Computed values

crystal	space group	system	experimental value	functional	remark	result
Mo$_{4}$CH$_{2}$	Pbam	(1 0 0)-oriented surface	-	PBEsol	-	work function 4.87 eV
NbTi	Pm-3m	-	-	r2SCAN	-	volume 17.7 Å³ per atom
W$_{2}$MgO$_{6}$	Pbcn	-	-	r2SCAN+U	-	energy of formation -2.37 eV per atom
CuGe$_{3}$	Cmmm	-	-	r2SCAN	-	net moment 0.00 μB per atom
epsilon-Fe$_{2}$N	P-31m	-	Fe2N (Pbcn): ordered moment 0.06 μB (for Fe, average moment per Fe); Fe2N (ζ, Pbcn): saturation moment per atom 0.033 μB (0 K)	r2SCAN	the magnetic order is undecided	largest atomic moment 2.66 μB; magnetisation 0.73 T; size of the spin polarisation at Fermi level 7 %; lead of parallel spins over the best other order -15.2 meV per magnetic atom
CaNiMoO$_{6}$	P2$_{1}$2$_{1}$2$_{1}$	-	-	r2SCAN+U	-	density 4.35 g/cm³; energy above competing phases 218 meV/atom
Mg$_{3}$SbN	P6$_{3}$/mmc	-	-	r2SCAN	-	energy of formation -0.60 eV per atom
FeGa	P63/mmc	-	-	r2SCAN	-	energy of formation -0.06 eV per atom